Simulation summary

formula	symmetry	method	volume [Å³/atom]	expt.
RbKTe	P4/nmm	GGA-PBE	45.6	-
NaZn4As3	R-3m	r²SCAN+rVV10	19.8	volume 20.61 Å³/atom (200 K, diffraction)
orthorhombic Li<sub>2</sub>Mn<sub>3</sub>S<sub>4</sub>	Pban, #50	r²SCAN+rVV10	20.0	-
Mn4Co5Sn	R-3m	GGA-PBE	12.3	-